Calculated properties

## ordered In0.5Ga0.5P0.25As0.5Sb0.25 (Pmm2), +0.8% [001] uniaxial strain
PBEsol+D3(BJ) results
calculated energy band gap: 0.00 eV

## HfGeSi2O8 (P3m1), under 1.5 GPa
HSE06@PBE results
calculated energy band gap: 6.03 eV

## TlPbI3 (Pm-3m)
PBE0 results
calculated energy band gap: 2.63 eV
experimental value: TlPbI3 (Cmcm): band gap 2.25 eV (single crystal)

## MgAuF3 (Pm-3m), same cell size and shape as MgHgF3
DFT (LDA) results
calculated energy band gap: 0.00 eV

## ScAl3N4 (Cm)
HSE03 results
calculated energy band gap: 4.78 eV

## ordered Mg0.5Cd0.25Zn0.25O (Pm)
LDA+U results
calculated energy band gap: 1.07 eV

## SrZnF4 (Cmc21)
HSE06@PBE results
calculated energy band gap: 6.91 eV

## rock-salt lead monotelluride (Fm-3m)
GLLB-SC results
calculated energy band gap: 1.57 eV
experimental value: band gap 0.32 eV (direct)

## MgZnSiO4 (Imma), +2.4% [010] uniaxial strain
PBE+D3(BJ) results
calculated energy band gap: 3.10 eV

## ZrNbO4 (P21/m)
rSCAN results
calculated energy band gap: 0.00 eV

## RbAg4In6 (P-6m2), under 4 GPa
WC results
calculated energy band gap: 0.00 eV

## Pb3CdS4 (R-3m), under biaxial strain of +1% in the (0001) plane
DFT (LDA) results
calculated energy band gap: 0.33 eV

## BiInSeTe2, two-dimensional crystal
HSE03 results
calculated energy band gap: 1.15 eV

## Y2In3N5 (R-3m), same cell size and shape as Y2Sc3N5
revPBE results
calculated energy band gap: 1.62 eV

## Co3NiSi8 (Pmmm), +1% [001] uniaxial strain
DFT (PBE) results
calculated energy band gap: 0.00 eV

## InGaPBi (P3m1)
r²SCAN+D3(BJ) results
calculated energy band gap: 0.00 eV

## indium orthoniobate (P-4m2), under 2 GPa
DFT (PBE) results
calculated energy band gap: 1.99 eV

## Na2AgI3 (P-3m1), -0.8% biaxial strain in the (0001) plane
HSE06@PBE results
calculated energy band gap: 3.57 eV

## ScInSiGeO7 (P1), under biaxial strain of -2.4% in the (001) plane
r²SCANh results
calculated energy band gap: 5.00 eV

## Pb4SnS4Te (R3m), +3% uniaxial strain along [010]
HSE03 results
calculated energy band gap: 0.25 eV

## Ni3Zn3GaAs (Amm2)
DFT (r2SCAN) results
calculated energy band gap: 0.00 eV

## SnGe6Pb (Pm)
DFT (r2SCAN) results
calculated energy band gap: 0.00 eV

## zirconium orthogermanate (P2/c), same cell size and shape as ZrTiO4
DFT (PBEsol) results
calculated energy band gap: 3.10 eV

## GaCrO3 (R3c), on the lattice of InCrO3
hybrid DFT (HSE06) results
calculated energy band gap: 3.71 eV

## Ga4TeSe3 (P3m1), +1.6% biaxial strain in the (0001) plane
revPBE+D3(BJ) results
calculated energy band gap: 0.18 eV

## YGaAlN3 (Cm), -1.5% [001] uniaxial strain
HSE06@PBE results
calculated energy band gap: 3.63 eV

## boron nitride (Fmm2)
PBE0 results
calculated energy band gap: 5.46 eV
experimental value: BN (phase not stated): band gap 6.0 eV

## Si4GeC3 (P-43m), +0.5% [111] uniaxial strain
DFT (PBE) results
calculated energy band gap: 0.00 eV

## CoCu2 (P-3m1), same cell size and shape as PtCu2
LDA (VWN) results
calculated energy band gap: 0.00 eV

## Y2Sc5N7 (R-3m), under biaxial strain of +3% in the (0001) plane
WC results
calculated energy band gap: 0.00 eV

## SrPSe3 (P21/c), under biaxial strain of +0.75% in the (001) plane
DFT (PBE) results
calculated energy band gap: 2.11 eV

## ordered Sn0.0625Ge0.1875Si0.75 (R3m), under biaxial strain of +1.5% in the (0001) plane
DFT (r2SCAN) results
calculated energy band gap: 0.25 eV